Compound; Space group; System; Functional; Volume [Å³ per atom]; lab value
Ge2Si; C2/m; -; r2SCAN meta-GGA; 21.8; -
Ti2NbO5; P1; -; r2SCAN+U; 10.9; -
FeNi2; Cmmm; -; r2SCAN meta-GGA; 11.0; -
K2GeSi; P23; -; r2SCAN meta-GGA; 31.9; -
BaHf5Sn3; C2/m; -; r2SCAN meta-GGA; 26.1; -
Al2Ti3O5; C2/c; -; r2SCAN+U; 10.2; -
C14 CeOs2; P63/mmc; -; r2SCAN meta-GGA; 18.2; -
Fe3Co4In; Im-3m; -; r2SCAN meta-GGA; 12.3; -
CaNb16O40; I4/mmm; -; r2SCAN meta-GGA; 14.0; -
Co3RuRh2; R32; -; r2SCAN meta-GGA; 12.6; -
Sc3InN4; Pm-3m; -; r2SCAN meta-GGA; 11.7; -
Zr2GeN4; Pmma; -; HSE06 hybrid DFT; 12.3; -
Si3N4; Imma; -; r2SCAN meta-GGA; 8.3; Si3N4 (P63/m): volume 10.39 Å³/atom (150 K, diffraction)
Pb2SbBr; R-3m; -; HSEsol; 32.4; -
CdAl3Sb5; P21; -; r2SCAN+rVV10; 31.2; -
Ga3Ge6N11; Cm; no spin; r2SCAN meta-GGA; 12.0; -
LaScHfO5; P212121; -; r2SCAN meta-GGA; 14.2; -
Zr2TiVMo4N3; P4/mmm; -; r2SCAN meta-GGA; 13.1; -
Ir2PdGe; P4/mbm; -; r2SCAN meta-GGA; 14.5; -
SrHfPtAu2; P21/m; -; r2SCAN meta-GGA; 22.0; -
MgZr2SnO6; P21/m; -; r2SCAN+rVV10; 12.6; -
Ho2(SO4)3; Pbcn; -; r2SCAN+rVV10; 15.7; -
TaCo3; Pmma; -; r2SCAN meta-GGA; 12.7; TaCo3 (Pm-3m): volume 12.36 Å³/atom (diffraction)
Sc4B3Bi; P-1; -; r2SCAN meta-GGA; 16.6; -